formula, symmetry, case, lab value, method, remark, result
monoclinic MgZn₂O₃, "Cm, no. 8", uniaxial [010] strain of +2%, -, DFT (PBE), -, electron effective mass m* 0.22 m_0
trigonal Co₂NiSi₆, "P-3m1, no. 164", -, -, PET-OMat-S (machine-learned potential), -, volume 13 A^3/atom
tetragonal Ga₂AlP₃, "I-4m2, no. 119", -, -, DFT (PBE), -, second-order elastic constant C33 124.5 GPa; second-order elastic constant C44 62.72 GPa; Poisson's ratio (Hill) 0.238; Vickers hardness predicted by an empirical model 7.505 GPa; longitudinal sound velocity vl (polycrystalline) 6.487 km s⁻¹; vt (polycrystal) 3.801 km s⁻¹
orthorhombic Pb₇SnS₄Se₄, "Cmmm, no. 65", -, -, DFT (PBEsol), -, longest Pb bond length in the first coordination shell 3.017 Å
wurtzite aluminum antimonide, -, -, "AlSb (F-43m): Poisson's ratio 0.268 (isotropic average of measured elastic constants), longitudinal speed of sound 4.91 km/s, transverse speed of sound 2.84 km/s; AlSb (sphalerite, F-43m): microindentation hardness 400 kgf/mm² (50 g load)", WC, -, second-order elastic constant C33 112.2 GPa; second-order elastic constant C44 23.17 GPa; Poisson's ratio (Hill) 0.276; Vickers hardness predicted by an empirical model 4.343 GPa; longitudinal sound velocity vl (polycrystalline) 4.716 km s⁻¹; vt (polycrystal) 2.622 km s⁻¹
cubic Li₄ZnCd₃As₄, "P-43m, no. 215", under 6 GPa pressure, -, HSE06 hybrid DFT, -, calculated Eg 1.2 eV
tetragonal BaHfO₂S, "P4/mmm, no. 123", cell parameters taken from PbHfO₂S, -, AM05, -, calculated Eg 2.1 eV
monoclinic Ni₅Ge₃, "C2/c, no. 15", "-3% biaxial strain parallel to (100), zero out-of-plane strain", -, DFT (PBEsol), -, electronic DOS in a window of about ±0.4 eV centered on the Fermi energy 0.497 states/eV per atom; total energy per atom referenced to zero strain 31.62 meV/atom; mean in-plane stress (negative in compression) -14.77 GPa
trigonal Al₈NAs₄Sb₃, "P3m1, no. 156", under 1.5 GPa pressure, -, DFT (PBEsol), -, change in cell volume -2.146 %
monoclinic Bi₄Sb₂Te₉, "C2/m, no. 12", uniaxial [010] strain of -3%, -, PBE+D3(BJ), -, volume 33 A^3/atom
trigonal Zn₃S₂Te, "P3m1, no. 156", -, -, r2SCAN meta-GGA, -, electron effective mass m* 0.16 m_0
trigonal Sc₅VN₆, "P-3m1, no. 164", -, -, DFT (PBEsol), -, electronic DOS in a window of about ±0.4 eV centered on the Fermi energy 0.197 states/eV per atom
orthorhombic TiTa₂NbRu₄, "Cmmm, no. 65", -, -, DFT (PBE), -, ΔEf -0.4 eV per atom
InGaSSe, -, two-dimensional structure, -, BLYP, doubtful, ionization potential 5.6 eV
tetragonal IrAl₂, "P4/mmm, no. 123", -, -, DFT (PBEsol), without LO-TO splitting, highest-frequency Γ mode without LO–TO splitting 380 cm^-1
rhombohedral VAl₃O₆, "R3, no. 146", -1% (0001) biaxial strain, -, DFT (PBEsol), -, maximum spin magnetic moment on a single atom 1.819 Bohr magnetons